Calculated properties

[PBEsol] Cd₂CsRb₃Sn₂ (space group Pm, monoclinic), neutral Cs_Rb defect (site 1 of 3), 32-atom cell, from the pure elements: formation energy = 0.0 eV
[HSE06] (101) MgN₂Ta surface (space group I4₁/amd, tetragonal), 3.8 Å film: calculated E_gap = 0.9 eV
[HSE06] stannite Cu2ZnSiTe4 (space group I-42m), S substituting for Te, 1 in 16: ΔE_sub = -0.4 eV
[r²SCAN] As₂BaNa₄ (space group R3̄m, rhombohedral): average electron effective mass = 0.13 mₑ
[PBEsol] Ba6NiCu (space group P-31c), (11-20) surface, 7.6 Å film: E_vac − EF = 2.3 eV
[HSE06] Ba3SiO (space group Imma), As substituting for Si, 1 in 6: calculated widest band gap in the vicinity of the Fermi level = 0.395 eV, calculated HOMO-LUMO energy gap ΔEHL = 0.000 eV [experiment: undoped Ba3SiO (orthorhombic inverse perovskite, Pnma): band gap = 0.62 eV (ceramic, 300 K, diffuse reflectance)]
[PBEsol] Cr₅MgSe₈ (space group I4̄m2, tetragonal), vanadium incorporated on the chromium sublattice (4-fold site), 1 in 10 (remark: doubtful: the average over energy may be far from the value at the Fermi level itself, and can even change the other way): DOS within ~0.4 eV of EF = 0.319 states/eV per atom, spin polarisation near the Fermi level = 94.88 %
[r²SCAN-L] AuCuMg₄Rh₂ (space group R3̄m, rhombohedral): DOS within ~0.4 eV of EF = 0.379 states/eV per atom
[r²SCAN] Al₂CoCu (space group Fm3̄m, cubic), neutral Al_Cu defect, 32-atom cell, from the pure elements (remark: doubtful): formation energy = 0.6 eV
[HSE06] (100) CoHfSi surface (space group P4/nmm, tetragonal), 7.4 Å film: DOS within ~0.2 eV of EF = 0.350 states/eV per atom
[Stillinger-Weber (force field)] Cd3ZnSTe3 (space group R3m): G_VRH = 22.97 GPa, Hill-averaged Young's modulus = 59.55 GPa, C11 = 82.31 GPa, C12 = 33.61 GPa, C13 = 30.56 GPa, C33 = 83.93 GPa
[r²SCAN] CoIrLaP₂ (space group I4̄m2, tetragonal), As_P defect, 25% As: a = 3.830 Å, unit cell dimension c = 11.89 Å, average distance from the dopant site to its 4 nearest neighbors = 2.426 Å, atomic volume change ΔΩ/Ω0 = 2.270 %